DFT results

formula	symmetry	case	functional	result	measured
ordered CoSi$_{0.5}$Ge$_{0.5}$	P4/mmm, #123	[110] axis strained uniaxially by +1%	vdW-DF2	density of states within about 0.2 eV of the Fermi level 0.753 states/eV per atom; mean Fermi velocity 3.024 10⁵ m/s; spin polarisation near the Fermi level -51.13 %; largest spin moment on one atom 0.643 μB	-
ZnSiN$_2$	R3m, #160	-	PBEsol	elastic Debye temperature 667.5 K	-
TiSiC2	P3m1	on the lattice of HfSiC2	r2SCAN	mean distance to the nearest neighbour 2.012 Å; mean distance from the Ti site to its 4 nearest neighbours 2.084 Å	-
HgCl$_2$	-	free-standing 2D crystal	r2SCAN	calculated band gap 3.1 eV	-
matlockite-type BaFBr	P4/nmm, #129	-	PBE	volume 26 Å³ per atom	volume = 25.20 Å³/atom (diffraction)
Rb$_2$Cr$_2$O$_3$F$_2$	Cm, #8	-	r2SCAN	largest spin moment on one atom 2.730 μB	-
TaSi	Fm-3m	-	rev-vdW-DF2	volume 17 Å³ per atom	-
Y2HfTiO7	Cm	-	PBEsol	volume 15 Å³ per atom	-